First-principles data

[PET-OMAD-S (machine-learned potential)] LiIn5S4Se4 (P-42m), +2% uniaxial strain along [110]: V/N = 26.2 A^3/atom
[HSE06] HfNb₂Cr₂N₅ (Imm2): net magnetization = 0.41 μB per atom
[PET-OMat-S+D3(BJ) (machine-learned potential)] Ba₂ZnS₃ (Pnma), biaxial ε_∥ = +0.8%, (001) plane: V/N = 26.7 A^3/atom [measured: unstrained Ba2ZnS3 (Pnma): volume = 26.74 Å³/atom (diffraction)]
[PBEsol] Li₂CdSTe (P3m1), biaxial ε_∥ = +4.5%, (0001) plane: computed VBM–CBM gap = 1.56 eV